DFT results

- tetragonal Cs2CaH2F2 (I4/mmm), under 2 GPa pressure: r2SCAN static k value 7.0
- Cd4SSe2Te (R3m), +2% biaxial strain in the (10-10) plane: Stillinger-Weber (force field) atomic volume 29.1 Å3/atom
- orthorhombic TiAg (Pmma), biaxially strained by -1.2% in the (010) plane: HSE06 near-Fermi-level density of states (DOS, window half-width ≈ 0.2 eV) 0.563 states/eV per atom, near-EF spin polarization -11.75 %, maximum local spin moment 1.274 Bohr magnetons, energy difference ΔE with respect to the unstrained lattice 2.153 meV atom⁻¹, mean in-plane stress (negative in compression) -1.879 GPa
- orthorhombic Ta2NbWRu2 (Cmmm): PBEsol (remark: without LO-TO splitting) maximum zone-center phonon frequency (no LO-TO splitting) 241 cm-1
- trigonal CoZn2 (P-3m1): LDA net magnetic moment μ 0.40 Bohr magnetons per atom
- LaCuAlSi2 (I-4m2): PBEsol formation energy from the elements -0.53 eV/atom
- half-Heusler yttrium platinum antimonide: r2SCAN computed energy band gap 0.44 eV [experiment: band gap 0.16 eV (high-temperature resistivity)]
- Fe9Ge (C2/m), at 5 GPa: LDA near-Fermi-level density of states (DOS, window half-width ≈ 0.2 eV) 0.895 states/eV per atom, near-EF spin polarization -2.61 %, maximum local spin moment 2.345 Bohr magnetons